monoclinic ordered In0.5Ga0.5Sb (Cm, #8) by GGA-PBEsol => cell parameter a 7.732 angstrom, b 4.463 angstrom, lattice parameter c 7.759 angstrom, calculated density 5.628 g/cc, mean distance to the closest neighbouring atom 2.693 angstrom, mean nearest-neighbour (NN) distance of antimony for a coordination number of 4 2.739 angstrom
InSb3Se3TeS2, two-dimensional structure by GGA-PBEsol => cell parameter a 3.961 angstrom, b 6.930 angstrom, mean distance to the closest neighbouring atom 2.718 angstrom, thickness d from the bottommost to the topmost atom 6.914 angstrom, mean nearest-neighbour (NN) distance of tellurium for a coordination number of 3 3.023 angstrom, mean nearest-neighbour (NN) distance of sulfur for a coordination number of 3 2.730 angstrom
rhombohedral Al2NP (R3m, #160), Ge on the P site, 25% Ge-doped by GGA-PBE => cell parameter a 3.428 angstrom, lattice parameter c 18.05 angstrom, doped-site bond distance d_avg, averaged over the 4 nearest neighbours 2.384 angstrom, volumetric strain based on volume per atom 0.183 %
HfNi2Si2 (I4/mmm), Nb substituting for Hf, 1 in 5 by GGA-PBEsol => cell parameter a 3.678 angstrom, lattice parameter c 9.686 angstrom, doped-site bond distance d_avg, averaged over the 16 nearest neighbours 2.937 angstrom, volumetric strain based on volume per atom -0.879 %
monoclinic Hf3TaSSe7 (Cm, #8) by PBE+D3(BJ) => cell parameter a 12.11 angstrom, b 7.236 angstrom, lattice parameter c 6.273 angstrom, calculated density 7.865 g/cc, mean distance to the closest neighbouring atom 2.584 angstrom, cell angle beta (conventional cell) 90.01 degrees
trigonal ordered Ge0.5625Si0.4375 (P3m1, #156), Sb on the Si site (site 6 of 7), 1/21 substitution by GGA-PBE => cell parameter a 3.997 angstrom, lattice parameter c 26.17 angstrom, doped-site bond distance d_avg, averaged over the 4 nearest neighbours 2.645 angstrom, volumetric strain based on volume per atom 1.605 %
orthorhombic hafnium titanium nitride HfTiN (Cmmm, #65), Na on the Hf site, 1/8 substitution by GGA-PBEsol => cell parameter a 6.905 angstrom, b 7.560 angstrom, lattice parameter c 3.121 angstrom, doped-site bond distance d_avg, averaged over the 3 nearest neighbours 2.297 angstrom, volumetric strain based on volume per atom 0.456 %
rhombohedral GaAlPSb (R3m, #160) by GGA-PBE => cell parameter a 4.157 angstrom, lattice parameter c 20.42 angstrom, calculated density 4.068 g/cc, mean distance to the closest neighbouring atom 2.468 angstrom, minimum atomic pair distance r_min 2.378 angstrom
orthorhombic Zn5S2Se2Te (Imm2, #44), P on the Se site (site 2 of 2), 1/6 substitution by GGA-PBEsol => cell parameter a 3.952 angstrom, b 3.915 angstrom, lattice parameter c 28.26 angstrom, doped-site bond distance d_avg, averaged over the 4 nearest neighbours 2.285 angstrom, volumetric strain based on volume per atom -0.919 %
tetragonal ordered AlAs0.5P0.5 (P-4m2, #115) by GGA-PBE => cell parameter a 3.971 angstrom, lattice parameter c 5.619 angstrom
orthorhombic VO2 (vanadium dioxide) (Pnma, #62), P on the O site (2-fold site), 1/16 substitution by GGA-PBEsol => cell parameter a 5.713 angstrom, b 3.765 angstrom, lattice parameter c 8.325 angstrom, doped-site bond distance d_avg, averaged over the 2 nearest neighbours 2.218 angstrom, volumetric strain based on volume per atom -3.991 %
trigonal ordered WS1.5Se0.5 (P3m1, #156), Ta on the W site (next to 3 S and 3 Se), 1/8 substitution by PBE+D3(BJ) => cell parameter a 3.208 angstrom, lattice parameter c 12.18 angstrom, doped-site bond distance d_avg, averaged over the 6 nearest neighbours 2.492 angstrom, volumetric strain based on volume per atom 0.572 %
rhombohedral zirconium niobium carbide ZrNb3C4 (R-3m, #166) by GGA-PBEsol => cell parameter a 3.181 angstrom, lattice parameter c 31.20 angstrom
monoclinic ordered Hf0.5Ti0.5O2 (Cm, #8), N on the O site (next to 1 Hf and 2 Ti), 12.5% N-doped by GGA-PBE => cell parameter a 13.04 angstrom, b 3.891 angstrom, lattice parameter c 6.877 angstrom, doped-site bond distance d_avg, averaged over the 3 nearest neighbours 2.122 angstrom, volumetric strain based on volume per atom 1.903 %
monoclinic ordered In0.6Ga0.4P (Cm, #8), Mg on the In site (site 2 of 3), 1/9 substitution by GGA-PBE => cell parameter a 7.057 angstrom, b 4.077 angstrom, lattice parameter c 16.88 angstrom, doped-site bond distance d_avg, averaged over the 4 nearest neighbours 2.507 angstrom, volumetric strain based on volume per atom -0.670 %
monoclinic ordered Hf0.75Zr0.25Se2 (P2/m, #10) by PBE+D3(BJ) => cell parameter a 6.070 angstrom, b 7.441 angstrom, lattice parameter c 6.445 angstrom
W4S3Se5 (P3m1) by PBE+D3(BJ) => cell parameter a 3.232 angstrom, lattice parameter c 25.07 angstrom
WS2 (tungsten disulphide), two-dimensional structure by GGA-PBE => cell parameter a 3.186 angstrom, thickness d from the bottommost to the topmost atom 3.144 angstrom
InGaN2 (P3m1) by GGA-PBE => cell parameter a 3.398 angstrom, lattice parameter c 16.68 angstrom
rhombohedral ordered HgS0.5Te0.5 (R3m, #160), Sb on the Te site, 1/7 substitution by r²SCAN => cell parameter a 4.403 angstrom, lattice parameter c 21.89 angstrom, doped-site bond distance d_avg, averaged over the 4 nearest neighbours 2.708 angstrom, volumetric strain based on volume per atom -0.423 %
TaP (I41md) by GGA-PBEsol => cell parameter a 3.309 angstrom, lattice parameter c 11.29 angstrom, calculated density 11.39 g/cc, mean distance to the closest neighbouring atom 2.511 angstrom, mean nearest-neighbour (NN) distance of tantalum for a coordination number of 6 2.516 angstrom; vs measured: a = 3.32, c = 11.34 Å (body-centred tetragonal, non-centrosymmetric, single crystal, 300 K, x-ray diffraction), density 11.1 g/cm³ (given as specific gravity)
monoclinic barium lanthanum chloride BaLa2Cl8 (C2/m, #12) by GGA-PBEsol => cell parameter a 8.637 angstrom, b 12.68 angstrom, lattice parameter c 5.403 angstrom, calculated density 4.035 g/cc, mean distance to the closest neighbouring atom 2.889 angstrom, cell angle beta (conventional cell) 103.6 degrees
SnSSe (P3m1), N substituting for S (site 2 of 3), 1 in 12 by PBE+D3(BJ) => cell parameter a 3.745 angstrom, lattice parameter c 17.66 angstrom, doped-site bond distance d_avg, averaged over the 3 nearest neighbours 2.240 angstrom, volumetric strain based on volume per atom -1.699 %
tetragonal calcium manganese germanide CaMn2Ge2 (I4/mmm, #139) by GGA-PBEsol => cell parameter a 3.941 angstrom, lattice parameter c 10.80 angstrom, calculated density 5.841 g/cc, mean distance to the closest neighbouring atom 2.536 angstrom, minimum atomic pair distance r_min 2.398 angstrom; vs measured: a = 4.153, c = 10.864 Å (270 K, neutron powder diffraction)
tetragonal WO3 (tungsten(VI) oxide) (P-42_1m, #113), Ta on the W site, 25% Ta-doped by r²SCAN => cell parameter a 7.657 angstrom, lattice parameter c 3.898 angstrom, doped-site bond distance d_avg, averaged over the 6 nearest neighbours 1.964 angstrom, volumetric strain based on volume per atom 1.856 %
monoclinic lanthanum lutetium tantalum oxide LaLuTa2O8 (C2, #5), Hf on the Ta site (site 1 of 2), 1/4 substitution by GGA-PBE => cell parameter a 7.136 angstrom, b 11.19 angstrom, lattice parameter c 5.158 angstrom, doped-site bond distance d_avg, averaged over the 4 nearest neighbours 2.021 angstrom, volumetric strain based on volume per atom 0.610 %
cubic LiAlH4 (lithium aluminium hydride) (P-43m, #215), Co on the Al site, 1/8 substitution by GGA-PBEsol => cell parameter a 4.006 angstrom, doped-site bond distance d_avg, averaged over the 4 nearest neighbours 1.541 angstrom, volumetric strain based on volume per atom -1.563 %
rhombohedral gallium aluminum nitride Ga5AlN6 (R3, #146), Fe on the Ga site (site 1 of 3), 20% Fe-doped by r²SCAN => cell parameter a 5.513 angstrom, lattice parameter c 15.48 angstrom, doped-site bond distance d_avg, averaged over the 4 nearest neighbours 1.973 angstrom, volumetric strain based on volume per atom 0.559 %
δ-WN (P-6m2), O substituting for N, under +0.8% of biaxial strain in the (0001) plane, 12.5% O by GGA-PBEsol => cell parameter a 2.866 angstrom, lattice parameter c 2.928 angstrom, doped-site bond distance d_avg, averaged over the 6 nearest neighbours 2.312 angstrom, volumetric strain based on volume per atom 2.118 %
orthorhombic Co2NiCu intermetallic (Pmm2, #25) by GGA-PBEsol => cell parameter a 2.462 angstrom, b 4.059 angstrom, lattice parameter c 4.253 angstrom
cubic Zr3N4 (zirconium(IV) nitride) (I-43d, #220) by GGA-PBEsol => cell parameter a 7.587 angstrom
tetragonal BaZrO3 (BZO) (I4/mcm, #140), Sc on the Zr site, 1/6 substitution by GGA-PBE => cell parameter a 5.974 angstrom, lattice parameter c 8.459 angstrom, doped-site bond distance d_avg, averaged over the 6 nearest neighbours 2.126 angstrom, volumetric strain based on volume per atom 0.053 %